DFT results

## ordered Cd0.6Hg0.4S0.4Se0.6 in R3m, Zn_Cd (site 1 of 3), 16.7% Zn
r2SCAN results
computed widest gap in the density of states around EF: 0.310 eV
computed E_gap (HOMO-LUMO): 0.310 eV

## ordered Ga0.8Al0.2P0.4As0.6 in Imm2
vdW-DF3-opt2 results
computed widest gap in the density of states around EF: 0.908 eV
computed E_gap (HOMO-LUMO): 0.908 eV

## ordered SnS1.5Se0.25Te0.25 in Cm, Se_S[0] (site 1 of 4), 24-atom cell
r2SCAN results
computed widest gap in the density of states around EF: 0.490 eV
computed E_gap (HOMO-LUMO): 0.490 eV

## ordered In0.25Ga0.75P0.25As0.75 in R3m
HSE06 results
computed widest gap in the density of states around EF: 0.876 eV
computed E_gap (HOMO-LUMO): 0.876 eV

## HgGeF6 in R-3, Cl_F, 1 in 24
r2SCANh results
computed widest gap in the density of states around EF: 3.792 eV
computed E_gap (HOMO-LUMO): 3.792 eV

## chalcopyrite MgSiP2 in I-42d, Pb substituting for Si, 1 in 10
M06-2X results
computed widest gap in the density of states around EF: 4.012 eV
computed E_gap (HOMO-LUMO): 4.012 eV
measured: undoped MgSiP2 (I-42d): band gap = 2.2 eV

## CdCN2 in R-3m
HISS results
computed widest gap in the density of states around EF: 4.334 eV
computed E_gap (HOMO-LUMO): 4.334 eV

## BaH2O7Br2 in C2/c
AM05 results
computed widest gap in the density of states around EF: 4.303 eV
computed E_gap (HOMO-LUMO): 4.303 eV

## Na2TlBiI6 in R3, v_I[0] (site 2 of 2), 30-atom cell
DD-r2SCANH results
computed widest gap in the density of states around EF: 2.355 eV
computed E_gap (HOMO-LUMO): 2.355 eV
total magnetic moment per cell: 1 Bohr magnetons
highest spin moment of any atom: 0.494 Bohr magnetons

## Cd3Zn3S4Se2 in P1, Se_S[0] (site 1 of 2), 36-atom cell
HSE06 results
computed widest gap in the density of states around EF: 2.239 eV
computed E_gap (HOMO-LUMO): 2.239 eV

## RbAgPtF6 in P312, O_i[0], 27-atom cell
mBEEF results
computed widest gap in the density of states around EF: 1.999 eV
computed E_gap (HOMO-LUMO): 1.999 eV

## Cd2OS in Cmc21, neutral O vacancy, 32-atom cell
HSE06 results
computed widest gap in the density of states around EF: 1.641 eV
computed E_gap (HOMO-LUMO): 1.641 eV

## V3GaO8 in P1, P_O (site 6 of 8), 1 in 24
HSE06 results
remark: doubtful: the cells may differ in a second way, such as a distortion that only some of them made, so their differences needn't come from the stated change
computed widest gap in the density of states around EF: 1.141 eV
computed E_gap (HOMO-LUMO): 1.141 eV
highest spin moment of any atom: 1.457 Bohr magnetons

## Ti2Pt2GaSb in I-42d, V substituting for Ti, 1 in 8
HSE06 results
computed widest gap in the density of states around EF: 1.095 eV
computed E_gap (HOMO-LUMO): 1.095 eV
total magnetic moment per cell: 1 Bohr magnetons
highest spin moment of any atom: 1.810 Bohr magnetons

## ordered Sn1.5Si1.5N4 in C2, v_N[0] (site 1 of 4), 28-atom cell
r2SCAN0 results
remark: doubtful
computed widest gap in the density of states around EF: 1.858 eV

## NbMo2ReTe8 in Pmm2
optB88-vdW results
computed widest gap in the density of states around EF: 0.557 eV
computed E_gap (HOMO-LUMO): 0.557 eV